Calculations on In2O5Sn2 (P21/m) with r2SCAN+rVV10 yield a calculated minimum direct band gap of 0.39 eV.
With HSE06 hybrid DFT, we obtain for PS4Y (P21/c) a calculated minimum direct band gap of 3.45 eV.
With r2SCAN+U, we obtain for BiNiO3 (R3) a calculated minimum direct band gap of 1.20 eV.
With r2SCAN meta-GGA, we obtain for Fe14MgNi10O32 (C2/m) a calculated minimum direct band gap of 0.20 eV.
As measured, MgN2Sn (alloy, Fm-3m) has a band gap of 2.3 eV. Calculations on beta-NaFeO2-type MgN2Sn with HSE06 hybrid DFT yield a calculated minimum direct band gap of 2.27 eV.
Calculations on In5S8Tl (C2/m) with HSE06 hybrid DFT yield a calculated minimum direct band gap of 2.67 eV and a calculated electronic band gap E_g with SOC included of 2.60 eV.
With HSE06 hybrid DFT, we obtain for Ba2V3(PF6)F18 (R-3) a calculated minimum direct band gap of 5.07 eV, a volumetric mass density of 1.41 g/cm^3 and a signed distance to the hull of all other phases (positive above) of 22 meV/atom.
With r2SCAN meta-GGA, we obtain for InNbO3 (P-1) a calculated minimum direct band gap of 1.68 eV.